Experiment gives CsCdBr3 (P63/mmc) an optical gap of 4.1 eV (experimental value quoted from earlier work). When cubic perovskite CsCdBr3 is calculated with GGA-PBEsol, the calculated energy gap is 0.66 eV.

We ran GGA-PBE on marcasite FeS2(001) in Pnnm, no. 58 (slab thickness = 6.8 Å) (remark: doubtful) and found that its average nearest-neighbor distance ⟨d_NN⟩ is 2.144 Å, its film thickness measured between the outermost atomic centers is 5.171 Å and its minimum atomic pair distance r_min is 2.093 Å.

We ran optB88-vdW on a (100)-oriented surface of ruthenium carbide RuC2 in Pmmn, no. 59 (slab thickness = 6.4 Å) and found that its average DOS within approximately ±0.2 eV of the Fermi level is 0.669 states/eV per atom.

As measured, bulk HfO2 (monoclinic, P21/c) has a band gap of 6.0 eV (approximate). When the (001) surface of monoclinic HfO2 in P21/c (5.2 Å film) is calculated with HSE06@PBE, the calculated energy gap is 6.10 eV.

We ran GGA-PBEsol on the tantalum niobium oxide TaNbO5 in C2/m, no. 12 and found that its volume per atom is 13.8 Å^3/atom.

We ran r2SCAN+rVV10 on a sheet of Ti2N2ClBr in Pmm2 (3 layers) (remark: doubtful) and found that its EA is 5.57 eV.

When the (100) surface of BaBiO2Cl in Cmcm (11.6 Å film) is calculated with PBEsol+D3(BJ), the EA is 4.13 eV.

We ran GGA-PBEsol on a neutral Mo vacancy in WMoC in P3m1 (27-atom cell, from the pure elements) and found that its defect formation energy is 2.78 eV.

When the Sn_i^{0} defect in tin cadmium telluride SnCdTe2 in R-3m, no. 166 (28-atom supercell) is calculated with optB88-vdW, the average DOS within approximately ±0.4 eV of the Fermi level is 0.200 states/eV per atom.

When an ultrathin sheet of CdI2-type GeI2 in P-3m1, no. 164 (number of layers: 2) is calculated with rev-vdW-DF2, the EA is 3.99 eV.

When the Mo_Ti^{0} defect in titanium molybdenum nitride TiMo3N4 in P6_3/mmc, no. 194 (32-atom supercell) is calculated with r²SCAN, the average DOS within approximately ±0.4 eV of the Fermi level is 0.444 states/eV per atom.

We ran GGA-PBE on a (100)-oriented surface of cobalt nickel silicide CoNiSi in Pnma, no. 62 (slab thickness = 9.8 Å) and found that its calculated energy gap is 0.00 eV.